Computed values

Task: estimate the HSE06@PBE result for ordered GaSe0.5S0.5 (No. 164).
Answer: calculated minimum direct band gap 2.150 eV

Q: What does rev-vdW-DF2 give for HgGeS (No. 156)?
A: The calculated minimum direct band gap is 1.489 eV.

Q: What does GW (G₀W₀@r2SCAN) give for Pb5Se4Te (R3m)?
A: The calculated minimum direct band gap is 2.038 eV.

Q: What does B3PW91 give for scheelite-type barium molybdate(VI) (+3% biaxial strain in the (001) plane, other dimensions held)?
A: The calculated minimum direct band gap is 5.984 eV.
Measurements on unstrained BaMoO4 (I41/a) find a band gap of 4.43 eV (Urbach fit of absorption edge).

Q: What does GW (G₀W₀@r2SCAN) give for zincblende Si0.5Sn0.5?
A: The calculated minimum direct band gap is 1.387 eV.

Q: What does HSE give for Sn4PbGe3Se2Te6 (No. 6)?
A: The calculated minimum direct band gap is 0.446 eV.

Q: What does DD-RSH-CAM give for Fr2NiH4 (No. 139)?
A: The calculated minimum direct band gap is 4.915 eV and the median energy of optical transitions is 12.23 eV.

Q: What does HSE12s give for wurtzite InSb (P63mc)?
A: The calculated minimum direct band gap is 0.403 eV.
When InSb (sphalerite, F-43m) is measured, the band gap is 0.18 eV (at Γ).

Task: estimate the HSE06+D3 result for magnesium telluride (No. 164).
Answer: calculated minimum direct band gap 2.823 eV
As measured, MgTe (F-43m) has a band gap of 3.5 eV (quoted in the Experimental column of Table 1).

Q: What does LDA give for Rb4F3Br (No. 47)?
A: The calculated minimum direct band gap is 4.005 eV.

Task: estimate the LDA result for Au2SiO3 (No. 11).
Answer: calculated minimum direct band gap 1.183 eV

Task: estimate the HSE result for ordered Mg0.375Hg0.25Zn0.375S (No. 156).
Answer: calculated minimum direct band gap 2.051 eV

Task: estimate the GGA-PBEsol result for zinc(II) sulfide (No. 156) (-1% biaxial strain in the (10-10) plane).
Answer: calculated minimum direct band gap 2.120 eV
Experimentally, unstrained ZnS (zincblende, F-43m) has a band gap of 3.68 eV (300 K).

Task: estimate the HSE06+D3 result for C20H17N3O3 (No. 1).
Answer: calculated minimum direct band gap 4.293 eV

Task: estimate the HSE result for Cd2InSbO6 (R3) (+2.25% uniaxial strain along [0001]).
Answer: calculated minimum direct band gap 2.305 eV, strain energy 2.805 meV/atom and stress along the uniaxial loading direction (positive for tension) 3.370 GPa

Task: estimate the HSE result for Cs2NaYbI6 (No. 225) (remark: 4f levels left out).
Answer: calculated minimum direct band gap 4.437 eV and harmonic average of the effective mass of holes over crystal directions 1.014 mₑ

Q: What does GGA-PBEsol give for CsScZnF6 (No. 149)?
A: The calculated minimum direct band gap is 5.580 eV.

Task: estimate the r2SCANh result for open-framework Si (Si24) (Cmcm).
Answer: calculated minimum direct band gap 1.219 eV
As measured, it has a smallest direct gap of 1.51 eV (single crystal, optical absorption).

Task: estimate the HSE result for NaPbCoH6 (F-43m).
Answer: calculated minimum direct band gap 3.030 eV and harmonic average of the effective mass of holes over crystal directions 0.921 mₑ

Q: What does LDA give for dimagnesium silicate (No. 164) (-0.75% uniaxial strain along [1-100])?
A: The calculated minimum direct band gap is 4.813 eV.
Experimentally, unstrained Mg2SiO4 (Pnma) has an optical gap of 8.4 eV (optical absorption and reflectivity).

Q: What does GW (G₀W₀@r2SCAN) give for SnZnSe2 (No. 186)?
A: The calculated minimum direct band gap is 1.345 eV.

Task: estimate the DD-PBE0 result for Si3CS8 (No. 5).
Answer: calculated minimum direct band gap 3.874 eV

Task: estimate the HSE result for alpha-germanium(II) telluride (No. 160) (+1.5% shear strain between [1-100] and [11-20]).
Answer: calculated minimum direct band gap 1.017 eV, strain energy 0.725 meV/atom and τ 0.583 GPa

Task: estimate the HSE result for ordered Ba2.5Sr0.5Ti2O7 (No. 38) (+0.5% uniaxial strain along [001]).
Answer: calculated minimum direct band gap 3.376 eV

Q: What does HSE give for K3Na6SbAs2O12 (No. 23) (on the lattice of Rb3Na6SbAs2O12)?
A: The calculated minimum direct band gap is 4.716 eV.

Q: What does PBEsol+D3 give for Cd4OS3 (Pmn21) (-1.5% uniaxial strain along [100])?
A: The calculated minimum direct band gap is 0.643 eV.

Task: estimate the AM05 result for MgPb4SSe4 (No. 87).
Answer: calculated minimum direct band gap 1.003 eV

Task: estimate the HSE result for PbHgSSe (No. 156).
Answer: calculated minimum direct band gap 1.331 eV and harmonic average of the effective mass of holes over crystal directions 0.585 mₑ

Q: What does rev-vdW-DF2 give for CdI2-type silicon(IV) sulfide?
A: The calculated minimum direct band gap is 1.940 eV.

Q: What does HSE give for monoclinic CaGe2O5 (+2.4% biaxial strain in the (100) plane)?
A: The calculated minimum direct band gap is 4.085 eV.

Task: estimate the DD-RSH-CAM result for thallium bismuth disulfide (No. 160).
Answer: calculated minimum direct band gap 0.771 eV
In the lab, TlBiS2 (R-3m) shows a band gap of 0.4 eV.

Task: estimate the HLE17 result for C22H19NOSe (No. 1) (at 3 GPa).
Answer: calculated minimum direct band gap 2.169 eV